Task: estimate the PBEsol result for ordered SnS0.5Se0.5 [R-3m, no. 166].
Answer: formation energy -0.45 eV/atom

Q: What does PBEsol give for ordered Sc0.75In0.25N [Pm-3m, no. 221]?
A: The formation energy is -1.49 eV/atom.

Q: What does r2SCAN give for BiGeS7Sb3 [P3m1, no. 156] (remark: doubtful: it includes the strain energy of another functional's geometry)?
A: The formation energy is -0.25 eV/atom.

Task: estimate the PBE result for ordered Mg0.5Zn0.5 [P63/mmc, no. 194].
Answer: formation energy -0.07 eV/atom
Experimentally, MgZn (phase not stated) has a formation enthalpy of -4 kcal/mol (298 K).

Task: estimate the PBE result for 2H-AlAuO2 [P63/mmc, no. 194].
Answer: formation energy -1.87 eV/atom

Q: What does r2SCAN give for AlGa2LuO6 [Cm, no. 8]?
A: The formation energy is -2.72 eV/atom.

Q: What does MACE-MPA-0 (machine-learned potential) give for GeO6Sb2 [P-31m, no. 162]?
A: The formation energy is -1.46 eV/atom.

Q: What does r2SCAN give for MgCdZn2O4 [P3m1] (P3m1 order with 10% unlike pairs) (remark: doubtful: it includes the strain energy of another functional's geometry)?
A: The formation energy is -1.81 eV/atom.

Q: What does r2SCAN give for Ge5N8Zr [R-3m, no. 166] (remark: doubtful: it includes the strain energy of another functional's geometry)?
A: The formation energy is -0.21 eV/atom.

Task: estimate the LDA result for ordered Ba0.5Sr0.5HfO3 [Fm-3m, no. 225].
Answer: formation energy -3.68 eV/atom

Task: estimate the PBEsol result for GeSe6SiSn [P2, no. 3].
Answer: formation energy -0.09 eV/atom

Q: What does SevenNet-l3i5 (machine-learned potential) give for B4CoNi2Ru [Pm, no. 6]?
A: The formation energy is -0.26 eV/atom.

Q: What does PBEsol give for HfO8Si3 [Immm, no. 71] (remark: doubtful: it includes the strain energy of another functional's geometry)?
A: The formation energy is -2.76 eV/atom.

Task: estimate the PBE result for C6HfSi5 [P3m1, no. 156].
Answer: formation energy -0.16 eV/atom

Q: What does PBE give for Ru2CoCuAl2 [P4/mmm]?
A: The formation energy is -0.24 eV/atom.

Q: What does LDA give for PtAs2 [P-3m1] (remark: doubtful: it includes the strain energy of another functional's geometry)?
A: The formation energy is -0.17 eV/atom.
Measurements on PtAs2 (Pa-3) find a formation enthalpy of -0.607 eV per atom (give or take 0.051, at 298 K, from decomposition pressures by torsion effusion).

Task: estimate the PBEsol result for BaKNbO6Sn [F-43m, no. 216].
Answer: formation energy -2.51 eV/atom

Q: What does PET-MAD-S 1.6 (machine-learned potential) give for CsCl-type AlPd?
A: The formation energy is -0.90 eV/atom.
As measured, AlPd (phase not stated) has a formation enthalpy of -185 kJ/mol.

Q: What does PBE give for GeO2Pb [Cmc21, no. 36]?
A: The formation energy is -1.08 eV/atom.

Q: What does PBEsol give for Cd3PbS4 [R3m, no. 160]?
A: The formation energy is -0.52 eV/atom.

Q: What does SevenNet-l3i5 (machine-learned potential) give for IrMgP2 [R3m, no. 160]?
A: The formation energy is -0.20 eV/atom.

Task: estimate the PBEsol result for WC-type NbN [P-6m2].
Answer: formation energy -1.33 eV/atom
In experiments on NbN (phase not stated), the formation enthalpy is -236.4 kJ/mol, or -1.225 eV/atom (298.15 K).

Q: What does PBE give for HfO6SnSr2 [I4/m, no. 87] (remark: doubtful: it includes the strain energy of another functional's geometry)?
A: The formation energy is -2.83 eV/atom.

Task: estimate the PBEsol result for ordered Ti2In0.5Al0.5C [P-6m2, no. 187].
Answer: formation energy -0.75 eV/atom

Q: What does PBEsol give for ordered GeS0.375Se0.25Te0.375 [C2/m, no. 12]?
A: The formation energy is -0.18 eV/atom.

Q: What does PBE give for NiOSrTe [Cmcm, no. 63] (remark: doubtful: it includes the strain energy of another functional's geometry)?
A: The formation energy is -1.09 eV/atom.

Q: What does PBEsol give for TaNb2WRu2 [P4mm]?
A: The formation energy is -0.20 eV/atom.

Q: What does PW91 give for CoNi3Pt2Si6 [P4mm, no. 99] (remark: doubtful: it includes the strain energy of another functional's geometry)?
A: The formation energy is -0.42 eV/atom.

Q: What does r2SCAN+rVV10 give for Pt6GaBi [P4/mmm] (remark: doubtful: it includes the strain energy of another functional's geometry)?
A: The formation energy is -0.25 eV/atom.

Task: estimate the PBEsol result for CoF4Ni [Cmmm, no. 65] (remark: doubtful: it includes the strain energy of another functional's geometry).
Answer: formation energy -1.64 eV/atom

Q: What does PBE+D3 give for ordered GaAs0.6Sb0.4 [C2, no. 5] (remark: doubtful: it includes the strain energy of another functional's geometry)?
A: The formation energy is -0.28 eV/atom.

Q: What does PBEsol give for CoO6Sn2Ta [Fm-3m, no. 225]?
A: The formation energy is -1.67 eV/atom.